Calculated properties

formula  symmetry  case  functional  volume [Å³ per atom]  measured
TaNbAs4  Cm  uniaxially strained by +1.5% along [001]  GAM  18.1  -
Mn3ZnC  Pm-3m  -2.4% biaxial strain in the (110) plane  MS-B86bl  11.9  -
Pd3PtAu2In6  Immm  -  PET-OMat-S (machine-learned potential)  19.0  -
Ta4RhAu3  I4/mmm  -  r²SCAN  16.7  -
ZrRhNiCu  Pmmm  uniaxially strained by +1.5% along [001]  PET-OMAD-S (machine-learned potential)  13.9  -
Zn3SSe2  Cmc21  -  SOGGA11  22.9  -
10H-silicon carbide  P3m1  at 12 gigapascals  HSE06  9.8  SiC (P3m1) at ambient pressure: volume = 10.34 Å³/atom (diffraction)
SrPbP  P4/nmm  -  r²SCAN+SOC  30.1  -
IrRh7  Fm-3m  -  r²SCAN  13.8  -
Rh2NiGe  P4/mmm  -  PET-OMat-S (machine-learned potential)  13.3  -
Ag3O2  R-3m  -  r²SCAN  16.5  -
NaCaLaH6  P3  -  PBEsol  12.2  -
Pd7PtIn4  P-1  -  PBEsol  16.2  -
CaWF6  P312  -  PET-MAD-S 1.6 (machine-learned potential)  15.3  -
CaCu2Al3  P6/mmm  -  r²SCAN  16.9  -
Ag2POF5  Imm2  -  HSE06  16.9  -
BaGaBi  P3m1  -  PET-OMAD-S (machine-learned potential)  32.7  -
BaSrC4  P-1  -  PET-OMat-S (machine-learned potential)  21.6  -
InN (indium nitride)  -  uniaxially strained by -0.8% along [11-20]  GFN1-xTB (tight binding)  17.4  unstrained InN (P63mc): volume = 15.39 Å³/atom (diffraction)
Hg6S3Se2Te  P31m  -  PBEsol  27.9  -
Be2F3I  Cm  -  LDA  17.4  -
GaAl3N4  Amm2  uniaxially strained by +1% along [100]  PBEsol  10.8  -
KLiHgF6  P312  -  LDA  14.8  -
Y2CuZnBi2O2  P-4m2  -  LDA  18.8  -
TiClI3  P6_3mc  -  r²SCAN+D3(BJ)  41.5  -
In8SnPb  C2/m  -  PBEsol  26.2  -
MgZrIrAl  F-43m  -  r²SCAN  16.5  -
Ge (germanium)  R-3m  -  PBEsol  19.0  Ge (Fd-3m): volume = 22.64 Å³/atom (298 K, diffraction)
Sc2CdIn  Fm-3m  -  PBEsol  21.2  -
MgHgSe2  Pmn21  -  r²SCAN+SOC  27.7  -
In2Ga3BAs6  Pmm2  -  AM05  22.8  -
Sb5AsP6  P31m  -  r²SCAN+D3(BJ)  26.8  -